Computed values

Calculations on Ag₂Zn₃ (space group R3̄m) with MS-B86bl yield a density of states within about 0.2 eV of the Fermi energy of 0.209 states/eV per atom.
Calculations on AgCd₂AlS₄ (space group I4̄2m) with DFT (PBEsol) yield a formation enthalpy of -0.71 eV/atom.
Calculations on Ta3NbAs4Se4 (space group Pm) with r2SCAN meta-GGA yield a formation enthalpy of -0.50 eV/atom.
Calculations on K2MgGeS4 (space group I-42m) with DD-PBE0 yield a calculated E_g of 4.84 eV.
With DFT (PBEsol), we obtain for Cs₂TlVSe₄ (space group I4̄2m) (at 1 GPa) an ε(0) of 12.1.
Calculations on gamma′-Ni₃Al (+3.6% biaxial strain in the (110) plane) with EAM (force field) yield a strain energy of 31.69 meV atom⁻¹ and an average in-plane normal stress (+ tensile, − compressive) of 12.21 GPa.
With SCAN+rVV10, we obtain for Al3GaC2O2 (space group Fmm2) (+0.8% uniaxial strain along [010]) a strain energy of 0.521 meV atom⁻¹ and a longitudinal stress in uniaxial tension (+) or compression (−) of 1.814 GPa.
With DFT (PBEsol), we obtain for MnCo₂Pd (space group P4mm) (remark: without LO-TO splitting) a highest optical phonon frequency at Γ of 267 1/cm.
With HISS, we obtain for MoSi2-type Cr₂Al (-1.6% biaxial strain in the (110) plane) an atomic volume of 11.8 Å³ per atom.
Calculations on BaPt₂As (space group I4̄2d) (-3% uniaxial strain along [110], other dimensions held) with OFR2 (remark: doubtful) yield a strain energy of 7.575 meV atom⁻¹.
Calculations on Ga₅AlP₄As₂ (space group P3m1) (+2% uniaxial strain along [11-20]) with GFN1-xTB (tight binding) yield a lowest zone-centre optic mode frequency (negative when imaginary) of 33.15 1/cm.
With HSE06 hybrid DFT, we obtain for chalcopyrite-type ZnGeP₂ a calculated E_g of 1.91 eV. Experiment gives it a band gap of 2.2 eV.
Calculations on In3Ga2N5 (space group I-4m2) with r2SCAN meta-GGA yield a theoretical density of 6.669 g/cm3, a mean nearest-neighbor separation of 2.047 Å, a unit-cell edge length a of 3.377 Å, a unit-cell parameter c of 24.19 Å and a mean distance d_avg of the 4 nearest atoms from the N site of 2.080 Å.
With SevenNet-l3i5+D3(BJ) (machine-learned potential), we obtain for LaYO₂F₂ (space group P4mm) (remark: doubtful: the cell and its end members may not have kept one structure) an energy of mixing ΔE_mix (reference states: YOF and LaOF, both in space group P4/nmm) of 19.70 meV atom⁻¹.
With r2SCAN meta-GGA, we obtain for CaZnOTe (space group P63mc) an atomic volume of 21.4 Å³ per atom.
With r2SCAN meta-GGA, we obtain for La₆MnZnN₂ (space group I4/mmm) (+2.4% biaxial strain in the (110) plane) (remark: doubtful: the cell isn't fully relaxed) a lowest zone-centre optic mode frequency (negative when imaginary) of -227.7 1/cm.
With vdW-DF2, we obtain for Ga₃BNAs₃ (space group Amm2) a formation enthalpy of -0.07 eV/atom.
With HSE06 hybrid DFT, we obtain for Ba₂MgF₆ (space group I4/mmm) (+1.5% biaxial strain in the (001) plane, other dimensions held) a calculated E_g^dir of 9.027 eV.
Calculations on beta-TeO₃ (at 4 GPa) with HSE06 hybrid DFT yield a calculated E_g of 3.14 eV. As measured, TeO3 (VF3-type rhombohedral (phase I, beta-TeO3), R-3c) at ambient pressure has a band gap of 3.25 eV (powder).
With r2SCAN meta-GGA, we obtain for HfNbWAl9 (space group Fmm2) an atomic volume of 15.8 Å³ per atom.
Calculations on PbSnSe₂ (space group Cm) with AFQMC yield a cohesive energy per atom of 3.493 eV/atom.
Calculations on GeSe2 (space group P41212) with DFT-LDA yield a lowest zone-centre optic mode frequency (negative when imaginary) of 37.22 1/cm.
With TASK, we obtain for InGeCrF₆ (space group P3) (+1.5% uniaxial strain along [11-20], other dimensions held) a largest local spin magnetic moment μ_spin of 3.061 Bohr magnetons.
With SevenNet-l3i5 (machine-learned potential), we obtain for TiTa₂NbC₄ (space group P4/mmm) an isotropic shear modulus μ (Hill approximation) of 171.3 GPa, a Young's modulus (Voigt–Reuss–Hill average) of 431.4 GPa, a single-crystal elastic constant C11 of 516.7 GPa, a single-crystal elastic constant C12 of 245.3 GPa, a single-crystal elastic constant C13 of 130.7 GPa and a single-crystal elastic constant C33 of 643.8 GPa.